DFT results

Compound, Space group, Case, measured, Method, V/N [Å^3/atom]
Ga₂TeSe, P3m1, -0.8% biaxial strain parallel to (0001), -, MACE-MPA-0+D3(BJ) (machine-learned potential), 26.6
TiPdGe, P-62m, -0.5% biaxial strain in the (0001) plane, "unstrained TiPdGe (P-62m): volume = 15.52 Å³/atom (293 K, diffraction)", SevenNet-0 (machine-learned potential), 15.9
AlB₂N₂Sb, Cm, -, -, PBEsol, 14.8
HfZr₄N₅, R-3m, +2% biaxial strain parallel to (0001), -, PET-OMat-S (machine-learned potential), 12.3
zinc silicon nitride (ZnSiN₂), R3m, -, -, PET-OMAD-S (machine-learned potential), 10.5
Ru₃Co₆Cu₅, P3m1, -, -, SevenNet-0 (machine-learned potential), 12.0
GeSi₃O₈, P3, -, -, PBE, 16.7
zinc germanium nitride (ZnGeN₂), R-3m, -, ZnGeN2 (Pna21): volume = 11.40 Å³/atom (diffraction), PET-OMat-S (machine-learned potential), 9.9